Computed values

Formula  Space group  System  Theory  Remark  Result  measured
titanium selenide Ti$_{5}$Se$_{4}$  I4/m, No. 87  silicon atom occupying a titanium lattice site ($\mathrm{Si_{Ti}}$) (12-fold site), 1 of 15 replaced  PET-OMat-S (machine-learned potential)  -  substitution energy E$_{sub}$ 1.19 eV  -
LaRu$_{2}$GeN  Cmcm, No. 63  -  HSE  doubtful: it includes the strain energy of another functional's geometry  formation enthalpy -0.70 eV per atom  -
ZrRhZnIn intermetallic  F$\bar{4}$3m, No. 216  (110) face, 9.1 Å slab  SG4  -  average DOS within approximately ±0.2 eV of the Fermi level 0.739 states/eV per atom  -
Pd$_{3}$Ag$_{2}$Sn intermetallic  Cmmm, No. 65  -  PET-OMat-S (machine-learned potential)  -  formation enthalpy -0.30 eV per atom  -
strontium titanium oxide SrTi$_{2}$O$_{5}$  C2, No. 5  -  B3LYP  -  calculated maximum bandgap in the neighbourhood of the Fermi energy 3.977 eV; calculated energy gap between occupied and unoccupied states 3.977 eV  -
CaGeO3 perovskite  Pnma  (001) surface, 10.5 Å film  rigid-ion Morse (force field)  doubtful  surface energy γ 1.87 J/m2  -
lutetium niobium oxide LuNbO$_{4}$  C2/m, No. 12  (001) face, 20.2 Å slab  HISS+SOC  -  ionization potential (IP) 9.05 eV  -
barium zirconium tin oxide Ba$_{2}$ZrSnO$_{6}$  Fm$\bar{3}$m, No. 225  arsenic atom occupying an oxygen lattice site ($\mathrm{As_{O}}$), 1 of 24 replaced  r2SCAN+D3(BJ)  -  substitution energy E$_{sub}$ 8.75 eV  -
Pb7S3Se4  C2/m  -  r2SCAN+rVV10  -  cell volume per atom 27.7 A^3/atom  -
InGaSTe  R3m, No. 160  two-dimensional structure, 1 ML  r2SCAN+D3(BJ)  -  calculated lowest direct bandgap 2.047 eV  -
Ni$_{2}$AuZn intermetallic  P4/mmm, No. 123  mercury atom occupying a zinc lattice site ($\mathrm{Hg_{Zn}}$), 1 of 8 replaced  AM05  -  average DOS within approximately ±0.4 eV of the Fermi level 1.088 states/eV per atom; spin polarization near the Fermi level -22.74 %; total spin magnetic moment of the cell 3.423 μ_B; largest local magnetic moment (spin contribution) 0.233 μ_B  -
PdAu$_{2}$ intermetallic  R$\bar{3}$m, No. 166  (11$\bar{2}$0) face, 4.3 Å slab  r²SCAN  -  surface energy γ 1.35 J/m2  -
Ca2Hf3O8  C2/m  -  GGA-PBEsol  -  calculated lowest direct bandgap 4.377 eV  -
BaSrNb4O12  P2/m  -  HSE12s  -  calculated band gap 4.32 eV  Sr0.5Ba0.5Nb2O6 (tetragonal tungsten bronze, P4bm): band gap 3.26 eV (ceramic, spectroscopic ellipsometry)
Mg6Pt2Ag  P-3m1  -  GGA-PBEsol  -  formation enthalpy -0.46 eV per atom  -
Heusler TiPd2Sn  Fm-3m  (110) surface, 6.8 Å film  TM  -  work function Φ 4.45 eV  -